First-principles data

compound; symmetry; case; method; remark; average volume per atom [Å³ per atom]; observed
In2PSb; #115; at 3 GPa; r2SCAN+SOC; -; 23.2; -
Cs2Ba2PAs; P4mm; -; MACE-MPA-0 (machine-learned potential); -; 44.2; -
VFe2; #139; -; DFT-r2SCAN; doubtful; 12.3; -
SrLaZn2Si2; #51; -; PET-OMat-S (machine-learned potential); -; 23.3; -
Mg5ZnS4TeSe; Pm; -; DFT-r2SCAN; -; 24.2; -
NaYSSe; #160; -; PBE0; -; 24.0; -
Fe2Ni7; #189; +1.2% biaxial strain in the (10-10) plane; EAM (force field); -; 11.1; -
YNi2Ga2; #70; -; DFT (LDA); -; 15.7; -
CuAu-ordered CuInS2; #115; -; DFT-PBEsol; -; 20.8; CuInS2 (I-42d): volume = 21.20 Å³/atom (diffraction)
C7H5Br2NO2; #2; -2% uniaxial strain along [001]; rVV10; -; 11.9; unstrained C7H5Br2NO2 (P-1): volume = 12.35 Å³/atom (293 K, diffraction)
CdHg2Te3; #164; -; DFT-r2SCAN; -; 28.3; -
SrNiPb2; Cmcm; -; DFT-PBEsol; -; 26.0; -
VWTiHf2N5; #44; -; DFT-PBEsol; -; 10.1; -
Mn6N; P-31m; -; SevenNet-l3i5 (machine-learned potential); -; 10.5; -
alpha-AgGaO2; #166; -; DFT-r2SCAN; -; 12.0; AgGaO2 (Pna21): volume = 13.59 Å³/atom (293 K, diffraction)
Sn2As2Se5; #164; -; r2SCAN+D3(BJ); -; 24.5; -
YScTl2Se4; #10; -; DFT-r2SCAN; -; 27.7; -
ZrTiFe2Ir2Ga2; P-4m2; -; DFT-r2SCAN; -; 14.0; -
MnHfSb2; #164; -; DFT-HSE06; -; 24.1; -
36H-SiC; #156; -1.5% biaxial strain in the (0001) plane; DFT-r2SCAN; -; 10.1; unstrained SiC (P3m1): volume = 10.33 Å³/atom (diffraction)
α-CaF2; -; -1% uniaxial strain along [111]; MACE-MPA-0 (machine-learned potential); -; 14.1; unstrained CaF2 (Fm-3m): volume = 13.59 Å³/atom (298 K, diffraction)
C17H22B10; #2; -; PET-OMat-S+D3(BJ) (machine-learned potential); -; 9.1; volume = 9.63 Å³/atom (293 K, diffraction)
LaSc3As4Se4; #6; -; DFT-PBEsol; -; 20.5; -
Y4PdAu2Zn; #166; -; vdW-DF-cx; -; 21.7; -
CaScAl6; #123; +1.5% biaxial strain in the (001) plane; DFT-PBEsol; -; 18.5; -
NbTa5Mo6; Immm; at 9 GPa; DFT-r2SCAN; -; 16.1; -
C6H5BrN2; P-1; at 4 GPa; r2SCAN+D3(BJ); -; 9.7; -
Ca3HfTiO7; #107; at 16 GPa; DFT-r2SCAN; -; 11.9; -
Y4SnBiS2; #10; -; WC; -; 24.9; -
WRu; #51; -; DFT-HSE06; -; 14.5; -
Ga5N4P; R3m; -; SOGGA11; -; 12.9; -
chalcopyrite MgSiN2; I-42d; -1.2% biaxial strain in the (001) plane; DFT-PBEsol; -; 10.6; -